crystal & space group & case & theory & remark & result & expt. \\
\hline
FeSi2 & P4/mmm & -1.5% uniaxial strain along [100] & DFT-PBE & - & average volume per atom 12.5 A^3/atom & unstrained FeSi2 (P4/mmm): volume 12.47 Å³/atom (diffraction) \\
Ge$_5$Si$_9$ & R3m, #160 & - & DFT-PBE & - & calculated bandgap energy 0.41 eV & - \\
PtCo2NiSi8 & P4/mmm & at 4 GPa & LAK & - & average volume per atom 13.3 A^3/atom & - \\
rhenium ditelluride & P6$_3$/mmc, #194 & - & TPSS & doubtful: it includes the strain energy of another functional's geometry & formation energy from the elements 0.22 eV per atom & - \\
GeO$_4$Si & Cmmm, #65 & +4.5% shear strain between [010] and [100] & rigid-ion Morse (force field) & - & E(ε) − E(0) 8.225 meV per atom; shear stress 6.544 GPa & - \\
BaCuO$_4$Pb & I4mm, #107 & - & DFT-PBEsol & - & DOS near E$_F$ (about ±0.2 eV) 0.380 states/eV per atom & - \\
hexagonal lanthanum(III) oxide & - & +1.5% biaxial strain in the (0001) plane & r2SCANh+D4 & - & calculated bandgap energy 4.91 eV & unstrained La2O3 (P-3m1): band gap 5.4 eV \\
C$_5$PbSi$_4$ & I$\bar{4}$, #82 & - & PET-MAD-S 1.6 (machine-learned potential) & - & formation energy from the elements 0.11 eV per atom & - \\
AlKO$_6$Zr$_2$ & P4/mmm, #123 & - & DFT-PBEsol & - & D$_{calc}$ 4.293 g/cc; mean distance to the closest neighbouring atom 2.164 Å; lattice parameter a 4.056 Å; lattice parameter c 8.102 Å; average nearest-neighbor distance at the 12-coordinate Al site 2.667 Å & - \\
HfZr2N3 & C2/m & +2.25% shear strain between [100] and [010] & DFT-r2SCAN & - & DOS near E$_F$ (about ±0.4 eV) 0.303 states/eV per atom & - \\
CsRbBa2Cl6 & P4/mmm & - & DFT-PBE & - & calculated bandgap energy 4.42 eV & - \\
BiTeCl & P63mc & +4.5% biaxial strain in the (0001) plane & DFT (LDA) & doubtful & ⟨ε$_∞$⟩ 10.51; long-wavelength index of refraction (isotropic average) 3.242 & - \\
Ag$_2$Gd$_2$Ge$_3$ & P2$_1$/m, #11 & - & PBE+U & - & maximum local spin moment 6.950 μ_B & - \\
NiO & Fm-3m & - & WC & not the ground state; doubtful & DOS near E$_F$ (about ±0.2 eV) 0.632 states/eV per atom; average electron speed at the Fermi level 3.044 10⁵ m/s; maximum local spin moment 1.389 μ_B & ordered moment 2 μB (rock salt, for Ni) \\
Pt$_2$Si$_3$V & Pmc2$_1$, #26 & - & MACE-MPA-0 (machine-learned potential) & - & Hill-averaged shear modulus G$_H$ 76.41 GPa; isotropic Young's modulus in the Voigt–Reuss–Hill (VRH) scheme 199.8 GPa; ν$_{VRH}$ 0.307; longitudinal sound speed in the polycrystalline material 5.228 km s⁻¹; isotropic aggregate V$_S$ 2.758 km s⁻¹; Θ$_D$ (elastic) 376.7 K & - \\
mercuric sulfide & P6$_3$mc, #186 & - & DFT-PBE & - & formation energy from the elements -0.12 eV per atom & HgS (P3121): formation enthalpy -58.2 kJ/mol (298 K, red form) \\